DFT results

Crystal, Symmetry, System, Theory, Remark, Result, lab value
NiK2As2, Cmcm, -, DFT (PBE), -, formation energy -0.43 eV per atom, -
Ti2CaSrO6, I-42m, +1.6% (001) biaxial strain, WC, doubtful, hole mass (harmonic mean over directions) 1.822 m_e, -
La4SbP3, Pm-3m, -, DFT (PBE), doubtful, longitudinal speed of sound in a polycrystal 4.712 km/s; transverse speed of sound in a polycrystal 2.723 km/s; elastic Debye temperature 290.9 K, -
ScFeLa2O6, R-3, -3% axial strain in the [0001] direction, DFT (PBE), "doubtful: the run may have ended in a false, metastable or unconverged electronic or spin state", "density of states within about 0.2 eV of the Fermi level 0.525 states/eV per atom; spin polarisation near the Fermi level -100 %; largest spin moment on one atom 0.925 μB; energy relative to the unstrained cell 7.120 meV/atom; uniaxial stress, positive in tension -6.114 GPa", -
RuZrHf2N4, Pmmm, +0.8% (001) biaxial strain, DFT (r2SCAN), -, lattice constant a 3.238 Å; lattice constant b 4.572 Å; lattice constant c 6.154 Å; density 11.03 g/cm³; mean distance to the nearest neighbour 2.219 Å; shortest distance from Zr to its first shell of neighbours 2.252 Å, -
BiFe2AlO6, R3, -, DFT (PBE), -, lowest optical phonon at the zone centre (negative if imaginary) 109.5 cm⁻¹, -
MoWO6, Imma, "ε_biax = +3% in the (001) plane, all other strains zero", HSE06@PBE, -, calculated smallest direct gap 1.729 eV, -
HfSSe, R3m, "under uniaxial strain of +2% in the [1-100] direction, other dimensions fixed", DFT (LDA), doubtful: the gap is so narrow that the bands may be inverted, hole mass (harmonic mean over directions) 0.324 m_e, -
aluminium chloride, C2/m, under 2 GPa pressure, HSE06@PBE, -, calculated smallest direct gap 6.511 eV, -
OsPSb, Pmn2_1, -, DFT (PBEsol), -, hole mass (harmonic mean over directions) 0.863 m_e, -
Mg2Cd2S3Se, Pmm2, -, PBE+D3, -, electron effective mass 0.19 electron masses, -
MnCdS2, P-3m1, -, SevenNet-l3i5 (machine-learned potential), not the ground state, elastic constant C44 4.07 GPa; Poisson's ratio (Hill average) 0.423; longitudinal speed of sound in a polycrystal 4.187 km/s; transverse speed of sound in a polycrystal 1.526 km/s; elastic Debye temperature 191.9 K, -
rocksalt indium monotelluride, -, -3% axial strain in the [001] direction, DFT (PBE), without LO-TO splitting, highest zone-center phonon 112 cm⁻¹, -
ζ-Nb4C3, -, -, PBE+D3(BJ), -, volume 12.2 Å³ per atom, -
AgAl, R-3m, started as R-3m, DFT (PBE), -, volume 17.0 Å³ per atom, volume = 17.18 Å³/atom (diffraction)
Pb7Sn5Si4, P3m1, -, MACE-MPA-0 (machine-learned potential), -, volume 33.8 Å³ per atom, -
copper indium diselenide, P-4m2, -, PBEsol0, -, calculated smallest direct gap 0.820 eV, CuInSe2 (I-42d): band gap = 1.04 eV (298 K)
Co4GeSi3, R3, -2% uniaxial strain along [1-100], MACE-MPA-0 (machine-learned potential), -, volume 11.0 Å³ per atom, -
caesium hexafluorobromate, R-3, "under uniaxial strain of -2.25% in the [0001] direction, other dimensions fixed", PBE0@PBE, -, calculated band gap 6.14 eV, -
Al4Ni3Co, R-3m, +3% (0001) biaxial strain, DFT (PBE), -, volume 12.6 Å³ per atom, -
AlIn3N4, Pm, -, DFT (r2SCAN), -, hole mass (harmonic mean over directions) 0.283 m_e, -
Al3InN4, Cm, +1.5% uniaxial strain along [010], DFT (r2SCAN), -, longest distance from In to its first shell of neighbours 2.126 Å; mean transverse strain -0.383 %, -
Ta4OsFe2Ir, R-3m, -2.4% uniaxial strain along [0001], PET-OMat-S (machine-learned potential), -, "energy relative to the unstrained cell 6.742 meV/atom; uniaxial stress, positive in tension -5.916 GPa", -
In2NAs, P-4m2, -, PET-OMAD-S (machine-learned potential), -, elastic constant C44 37.43 GPa; Poisson's ratio (Hill average) 0.310; Vickers hardness (empirical estimate) 5.446 GPa; longitudinal speed of sound in a polycrystal 4.590 km/s; transverse speed of sound in a polycrystal 2.406 km/s; elastic Debye temperature 289.4 K, -
Ga7P4As3, R3m, -, DFT (LDA), -, volume 20.9 Å³ per atom, -
SnGe, P6_3/mmc, -, GFN1-xTB (tight binding), doubtful: it relaxed to a cell whose proportions differ from the given one's by over 8%, volume 21.5 Å³ per atom, -
RuLaSrBaO6, R3, -4.5% (0001) biaxial strain, WC, -, magnetic moment 0.30 μB per atom, -
NbAlLu4O10, Cc, +4.5% (001) biaxial strain, HSE03, -, calculated smallest direct gap 4.990 eV, -
Sn3SiGe2, Imm2, +1% (001) biaxial strain, GFN1-xTB (tight binding), -, "energy relative to the unstrained cell 1.366 meV/atom; mean in-plane stress, positive in tension 0.666 GPa", -
Sn2Zn2GeO8, C2/m, -, TPSS, doubtful, hole mass (harmonic mean over directions) 1.974 m_e, -
Zr2Si3C3Sn2, P3m1, under 6 GPa pressure, DFT (r2SCAN), -, density of states within about 0.2 eV of the Fermi level 0.477 states/eV per atom, -
Ti3C2Si MAX phase, -, +3% (0001) biaxial strain, CHGNet 0.3.0 (machine-learned potential), -, "energy relative to the unstrained cell 15.90 meV/atom; mean in-plane stress, positive in tension 6.843 GPa", -